Experiment gives unstrained GdPd3 (Pm-3m) a volume of 16.98 Å³/atom (diffraction). MACE-MPA-0 (machine-learned potential) predicts that GdPd$_3$ (Pm-3m) (-0.8% isotropic strain within the (110) plane) has a cell volume per atom of 18.0 Å³ per atom.
SevenNet-0+D3(BJ) (machine-learned potential) predicts that Ga$_8$Te$_3$Se$_3$S$_2$ (Cm) has a cell volume per atom of 25.9 Å³ per atom.
PET-MAD-S 1.6 (machine-learned potential) predicts that HfZr$_3$N$_4$ (C2/m) (-3% [100] uniaxial strain) has a cell volume per atom of 11.9 Å³ per atom.
In experiments on CaO (Fm-3m), the volume is 13.91 Å³/atom (diffraction). PBEsol gives rock salt calcium oxide a cell volume per atom of 13.6 Å³ per atom.
Experimentally, unstrained MgO (Fm-3m) has a volume of 9.35 Å³/atom (300 K, diffraction). PBEsol gives periclase (magnesium oxide) (+3% isotropic strain within the (111) plane) a cell volume per atom of 9.8 Å³ per atom.
PBE gives ScRuP (P-62m) a cell volume per atom of 15.0 Å³ per atom.
PET-MAD-S 1.6 (machine-learned potential) predicts that Ta2Zr3CN4 (I4/mmm) has a cell volume per atom of 11.7 Å³ per atom.
SevenNet-l3i5 (machine-learned potential) predicts that W$_2$Pt (Fm-3m) has a cell volume per atom of 18.7 Å³ per atom.
In the lab, unstrained BaTiO3 (Pm-3m) shows a volume of 12.87 Å³/atom (diffraction). vdW-DF-cx gives cubic barium titanate (-0.5% [110] uniaxial strain) a cell volume per atom of 12.6 Å³ per atom.
BLYP gives HgBiO$_2$ (P6$_3$/mmc) a cell volume per atom of 20.5 Å³ per atom.
PET-OMat-S (machine-learned potential) gives Ge$_3$Si$_3$N$_8$ (C2) (+3.6% [100] uniaxial strain) a cell volume per atom of 10.9 Å³ per atom.
PET-OMat-S (machine-learned potential) gives PrAlO$_2$S (P4/mmm) a cell volume per atom of 14.1 Å³ per atom.
When CdTe (F-43m) is measured, the volume is 34.01 Å³/atom (diffraction). rVV10 predicts that B1 cadmium telluride has a cell volume per atom of 29.2 Å³ per atom.
In the lab, SrH2 (Pnma) shows a volume of 14.93 Å³/atom (293 K, diffraction). PBE predicts that strontium hydride (Fm-3m) has a cell volume per atom of 16.9 Å³ per atom.
In the lab, Ti (P63/mmc) shows a volume of 17.66 Å³/atom (diffraction). MEAM (force field) gives omega-titanium a cell volume per atom of 17.7 Å³ per atom.
In experiments on unstrained Sc2Si2O7 (C2/m), the volume is 11.47 Å³/atom (diffraction). PET-OMAD-S (machine-learned potential) gives thortveitite-type scandium disilicate (+2% isotropic strain within the (001) plane) a cell volume per atom of 11.7 Å³ per atom.
SevenNet-l3i5 (machine-learned potential) predicts that LiDy$_4$MnCd$_2$ (R-3m) has a cell volume per atom of 25.5 Å³ per atom.
PBE predicts that Mg$_6$As$_2$BiSb (Aem2) has a cell volume per atom of 27.3 Å³ per atom.
PBE gives SnPb2S3 (Immm) (+1.5% biaxial strain in the (001) plane) a cell volume per atom of 27.1 Å³ per atom.
r²SCAN predicts that ZrTiSi2 (Cmmm) has a cell volume per atom of 16.3 Å³ per atom.
Experiment gives Mn4N (Pm-3m) a volume of 11.57 Å³/atom (diffraction). r²SCAN predicts that tetramanganese nitride (Pm-3m) (remark: doubtful) has a cell volume per atom of 12.7 Å³ per atom.
PBEsol gives Ti$_2$TaW$_3$ (P3m1) (+0.8% isotropic strain within the (0001) plane) a cell volume per atom of 16.1 Å³ per atom.
PBEsol predicts that InGa2AlSb4 (Cm) has a cell volume per atom of 30.2 Å³ per atom.
Tersoff (force field) gives SiGe (Pm) (-3% [001] uniaxial strain) a cell volume per atom of 20.9 Å³ per atom.